Simulation summary

r2SCAN+rVV10 run on L12 Pt3Ni [No. 221], +4.5% shear, axes [110] and [001] finished: DOS within ~0.2 eV of EF = 1.050 states/eV per atom, ⟨vF⟩ = 3.418 10⁵ m/s, spin polarization ratio near the Fermi energy = -31.26 %, largest local magnetic moment (spin contribution) = 1.030 μB, stress in shear = 4.599 GPa
PET-MAD-S 1.6 (machine-learned potential) run on Zr3GeO8 [No. 121], (110) in-plane biaxial strain of -2% finished: atomic volume = 11 A^3/atom; vs observed: unstrained Zr3GeO8 (I-42m): volume 10.91 Å³/atom (diffraction)
MACE-MPA-0 (machine-learned potential) run on K3EuBi2S6 [No. 12] finished: frequency of the lowest Γ-point optical mode (negative values denote imaginary frequencies) = 39.97 cm^-1
PET-MAD-S 1.6 (machine-learned potential) run on lead diselenide [No. 140], (001) in-plane biaxial strain of +0.75% finished: frequency of the lowest Γ-point optical mode (negative values denote imaginary frequencies) = -35.36 cm^-1
PET-OMat-S (machine-learned potential) run on MgWPt2 [No. 123] finished: ΔEf = -0.5 eV per atom
PET-OMat-S (machine-learned potential) run on VW2 [I4/mmm] (remark: without LO-TO splitting) finished: ω_max(Γ) = 300 cm^-1
LDA run on Sr6ZrO8 [No. 225], pressure: 6 GPa finished: theoretical bandgap energy = 3.8 eV
SevenNet-0 (machine-learned potential) run on Ti2Sn [Cmmm] finished: frequency of the lowest Γ-point optical mode (negative values denote imaginary frequencies) = 75.47 cm^-1
r²SCAN run on CaF2-type nickel disilicide, (001) in-plane biaxial strain of +1% (remark: without LO-TO splitting) finished: ω_max(Γ) = 348 cm^-1
MACE-MPA-0 (machine-learned potential) run on GaInSSe [No. 160] (remark: doubtful: it relaxed to a cell whose proportions differ from the given one's by over 8%) finished: Hill shear modulus = 11.84 GPa, E_VRH = 31.19 GPa, C11 = 70.68 GPa, C12 = 36.87 GPa, C13 = 16.26 GPa, C33 = 24.29 GPa
PBEsol run on RbCl2 [C2/m] finished: ΔEf = -1.4 eV per atom
MACE-MPA-0 (machine-learned potential) run on BaZn [Pm-3m] finished: atomic volume = 35 A^3/atom
HSE06 run on orthorhombic perovskite bismuth indate [No. 33] finished: atomic volume = 14 A^3/atom; vs observed: volume 13.99 Å³/atom (diffraction)
r²SCAN run on VZrCN [R-3m], on the lattice of VTiCN finished: theoretical bandgap energy = 0.0 eV
PBEsol run on K2SrSiO4 [No. 121] (remark: without LO-TO splitting) finished: ω_max(Γ) = 858 cm^-1
LDA run on SnSiC [P-3m1] finished: DOS within ~0.2 eV of EF = 0.115 states/eV per atom